Calculated properties

Zn3PSb in Pmm2 (-2.4% biaxial strain in the (001) plane) was studied in DFT-LDA, where its average volume per atom equals 20 Å3/atom.

Within PET-MAD-S 1.6 (machine-learned potential), double perovskite Ba2YTaO6 in No. 225 is found to have a shear modulus (VRH average) of 82.85 GPa, a modulus of elasticity (Hill average) of 207.5 GPa, a c11 of 288.4 GPa, a c12 of 65.21 GPa, a c44 of 67.77 GPa and a Poisson's ratio ν_H in the Hill approximation of 0.252.

Ni3SSe2 in No. 156 was studied in SevenNet-l3i5 (machine-learned potential), where its enthalpy of formation equals -0.3 eV atom⁻¹.

CdZn2O3 in No. 119 (fixed MgZn2O3 cell) was studied in DFT (PBEsol), where its average nearest-neighbor distance ⟨d_NN⟩ equals 1.944 angstrom and its average Cd-site bond length (4 nearest neighbors) equals 2.116 angstrom.

Experiment gives AgI (P63mc) a band gap of 2.8 eV. iodargyrite (AgI) was studied in DFT (PBE), where its calculated bandgap equals 1.4 eV.

Within DFT (PBEsol), Cs4HfZrI12 in No. 166 is found to have a shear modulus (VRH average) of 6.00 GPa, a modulus of elasticity (Hill average) of 15.23 GPa, a c11 of 20.17 GPa, a c12 of 7.04 GPa and a c13 of 5.80 GPa.

Within DFT (PBEsol), In2AlGaS6 in No. 146 is found to have an average volume per atom of 20 Å3/atom.

TiGeO4 in No. 65 was studied in DFT (PBE), where its enthalpy of formation equals -2.3 eV atom⁻¹.

GeTi3C3Sn in No. 47 was studied in DFT (PBEsol), where its density of states N(E) averaged over approximately E_F ± 0.2 eV equals 0.271 states/eV per atom.

In experiments on unstrained MgTe (β, wurtzite, P63mc), the band gap is 3.49 eV (direct). wurtzite MgTe (biaxially strained by +3% in the (10-10) plane) was studied in DFT (PBE), where its calculated minimum direct band gap equals 2.034 eV.

Within DFT (PBE), Ti3Co3Ge2Si in No. 189 (biaxially strained by -1% in the (0001) plane) is found to have an average volume per atom of 13 Å3/atom.

Experimentally, unstrained GaN (wurtzite, P63mc) has a band gap of 3.4 eV (optical). Within GW (G0W0@PBE), wurtzite GaN (biaxially strained by +0.5% in the (0001) plane) is found to have a calculated bandgap of 3.1 eV.

La2FeAlO6 in No. 123 was studied in PET-OMat-S (machine-learned potential), where its average volume per atom equals 11 Å3/atom.

Within DFT (PBEsol), InGa4AlN6 in No. 8 (biaxially strained by -1% in the (010) plane) is found to have a lattice parameter a of 11.78 angstrom, a b lattice parameter of 3.244 angstrom, a length of lattice vector c of 7.611 angstrom, a D_calc of 5.975 g/cc, an average nearest-neighbor distance ⟨d_NN⟩ of 1.932 angstrom and a minimum first-shell coordination distance d_min of Ga of 1.911 angstrom.

Ti9MnO20 in No. 12 was studied in PBE+U, where its average volume per atom equals 11 Å3/atom.

Within rSCAN, Si7C6Ge in R3m (at 8 GPa) is found to have a density of states N(E) averaged over approximately E_F ± 0.4 eV of 0.096 states/eV per atom.

Within DFT-LDA, hexagonal close-packed Tc is found to have a density of states N(E) averaged over approximately E_F ± 0.2 eV of 1.056 states/eV per atom and an avg. Fermi velocity v_F of 5.162 10⁵ m/s.

LiNa2SbI6 in No. 83 was studied in PBE+D3(BJ), where its average volume per atom equals 38 Å3/atom.

ordered Mg0.5Hg0.5S in No. 160 was studied in DFT (PBE), where its elastic Debye temperature θ_D equals 217.4 K.

Ba2SrHf3O9 in P-3m1 was studied in DFT (PBE), where its D_calc equals 7.892 g/cc, its average nearest-neighbor distance ⟨d_NN⟩ equals 2.260 angstrom, its lattice parameter a equals 5.914 angstrom, its length of lattice vector c equals 7.238 angstrom and its average Hf-site bond length (6 nearest neighbors) equals 2.090 angstrom.

When Si0.75Ge0.25 (diamond-type random alloy, Fd-3m) is measured, the highest zone-centre phonon is 502 cm⁻¹ (film, 300 K, Raman scattering). Within PET-OMAD-S (machine-learned potential), GeSi3 in P-6m2 (+1.5% biaxial strain in the (11-20) plane) (remark: without LO-TO splitting) is found to have an ω_max(Γ) of 481 cm⁻¹.

WCu in P4/nmm (on the lattice of TiCu) was studied in DFT (PBE), where its density of states N(E) averaged over approximately E_F ± 0.2 eV equals 0.669 states/eV per atom and its avg. Fermi velocity v_F equals 3.580 10⁵ m/s.

Within PBE+D4, CuInO2 in No. 33 (remark: doubtful: it includes the strain energy of another functional's geometry) is found to have an enthalpy of formation of -0.8 eV atom⁻¹.

Within DFT (PBE), ScGaTa2O8 in No. 44 (pressure: 2.5 GPa) is found to have a d_max from Ta to its first coordination shell of 2.076 angstrom and a volume change of -1.237 %.